crystal & symmetry & case & functional & result & measured \\
\hline
Ag1 Co1 Fe1 Pb1 & F$\bar{4}$3m, no. 216 & on the lattice of FeCoCuPb & DFT-PBE & average band velocity magnitude at E$_F$ 3.937 10⁵ m/s; max. atomic spin moment m$_s$ 2.815 μ_B & - \\
B1 sodium bromide & - & - & DFT-HSE06 & theoretical minimum direct band gap 5.198 eV & optical gap = 6.7 eV (lowest absorption peak) \\
Be$_2$C (beryllium carbide) & Fm$\bar{3}$m, no. 225 & +3% uniaxial strain along [110] & CHGNet 0.3.0 (machine-learned potential) & average volume per atom 6.8 Å^3/atom & unstrained Be2C (Fm-3m): volume = 6.77 Å³/atom (diffraction) \\
Cu1 W2 & Fm$\bar{3}$m, no. 225 & - & EAM (force field) & min. optical phonon freq. at Γ (imag. as negative) 152.6 cm⁻¹ & - \\